Simulation summary

monoclinic NaLiCdO2 (space group C2/m) (+2.25% biaxial strain in the (001) plane) was studied in MACE-MPA-0 (machine-learned potential), where its mean atomic volume equals 14.2 Å3/atom.
tetragonal SnC5Si2 (space group I-4) was studied in PET-OMAD-S (machine-learned potential), where its elastic stiffness constant C44 equals 210.9 GPa, its Poisson's ratio (Voigt–Reuss–Hill average) equals 0.203, its Vickers hardness (empirical model) equals 24.73 GPa, its longitudinal wave velocity of the polycrystalline aggregate equals 9.586 km s⁻¹, its transverse sound velocity vt of the polycrystalline aggregate equals 5.850 km s⁻¹ and its Debye temperature from elastic constants equals 887.2 K.
Within PBEsol, orthorhombic Hf2ZrTiO8 (space group Cmm2) (+1.2% biaxial strain in the (001) plane) is found to have a mean atomic volume of 12.2 Å3/atom.
AgZnHgI5 (space group P1) was studied in r2SCAN+D3(BJ)-ATM, where its conduction-band effective mass equals 0.48 mₑ.
tetragonal CaNiSiGe2 (space group I4mm) (on the lattice of CaPtSiGe2) was studied in AM05, where its DOS near EF (about ±0.2 eV) equals 0.386 states/eV per atom.
Within AM05, La2PtAu (space group R-3m) is found to have a DOS near EF (about ±0.2 eV) of 0.577 states/eV per atom and a ⟨vF⟩ of 4.954 10⁵ m/s.
Within LDA, Cs2Ba2AsSb (space group P4mm) (at 2 GPa) is found to have a mean atomic volume of 40.1 Å3/atom.
hexagonal Ni3In2Ge (space group P6/mmm) (-2.4% biaxial strain in the (11-20) plane) was studied in TM, where its DOS near EF (about ±0.2 eV) equals 0.537 states/eV per atom.
zircon-type LuVO4 was studied in r2SCAN, where its mean atomic volume equals 12.7 Å3/atom. Experiment gives it a volume of 12.80 Å³/atom (298 K, diffraction).
Within r2SCAN, trigonal NaSnIrH6 (space group P3m1) is found to have a ΔEf of -0.12 eV/atom.
orthorhombic In2AlN3 (space group Cmc21) was studied in PBEsol (remark: without LO-TO splitting), where its maximum zone-center phonon frequency (no LO-TO splitting) equals 679 cm⁻¹.
ZrNbCN (space group P4/mmm) was studied in PBEsol, where its ΔEf equals -1.23 eV/atom.
trigonal Ti2PtS4Se2 (space group P3m1) was studied in HSE06+D3(BJ), where its Hill shear modulus equals 35.90 GPa, its Hill Young's modulus EH equals 87.56 GPa, its elastic stiffness constant C11 equals 158.0 GPa, its elastic stiffness constant C12 equals 39.99 GPa, its elastic stiffness constant C13 equals 21.47 GPa and its elastic stiffness constant C33 equals 54.27 GPa.
cubic NbCo2Cu (space group Fm-3m) (+0.75% biaxial strain in the (001) plane) was studied in LDA, where its DOS near EF (about ±0.2 eV) equals 0.359 states/eV per atom, its ⟨vF⟩ equals 3.643 10⁵ m/s, its strain energy per atom equals 0.257 meV per atom and its average in-plane stress (tensile positive) equals 0.760 GPa.
Within r2SCAN+rVV10, tetragonal Cs2CaMgAs2 (space group P-4m2) is found to have a ΔEf of -0.95 eV/atom.
Within CHGNet 0.3.0 (machine-learned potential), trigonal GaAl3N4 (space group P3m1) (+1.5% uniaxial strain along [0001], other dimensions held) is found to have a strain energy per atom of 2.426 meV per atom and a uniaxial stress σ (positive in tension) of 4.639 GPa.
cubic CuO (space group F-43m) was studied in HSE06 (remark: without LO-TO splitting), where its maximum zone-center phonon frequency (no LO-TO splitting) equals 245 cm⁻¹. In experiments on CuO (monoclinic tenorite, C2/c), the highest zone-centre phonon is 633.5 cm⁻¹ (powder, in situ Raman).
Within PBEsol, orthorhombic Mn3CoNi2 (space group Pmmm) (remark: not the ground state) is found to have a frequency of the lowest Γ-point optical mode (negative values denote imaginary frequencies) of 131.1 cm⁻¹.
Within mBEEF, monoclinic Rh3Pd2PtO6 (space group C2/m) (remark: doubtful: it includes the strain energy of another functional's geometry) is found to have an enthalpy of mixing ΔH_mix from the R-3m end members RhPdO2 and RhPtO2 of 2.450 meV per atom.
orthorhombic N2O (space group Pnma) (at 2 GPa) was studied in HSE06+D3, where its mean atomic volume equals 13.5 Å3/atom.
tetragonal NaAlVO4 (space group I-4) was studied in r2SCAN, where its theoretical density equals 2.711 g/cm³, its avg. NN distance rNN equals 1.846 Å, its unit-cell parameter a equals 5.169 Å, its unit cell dimension c equals 7.564 Å and its average distance from the Al site to its 4 nearest neighbors equals 1.751 Å.
PbMn2I6 (space group C2/m) was studied in r2SCAN+rVV10, where its computed E_gap equals 2.31 eV.
orthorhombic Sc2O3 (space group Pbcn) was studied in r2SCAN+D3(BJ)+SOC, where its mean atomic volume equals 11.2 Å3/atom. In experiments on Sc2O3 (Ia-3), the volume is 11.96 Å³/atom (diffraction).
HgAsOSe (space group C2) was studied in WC, where its mean atomic volume equals 19.9 Å3/atom.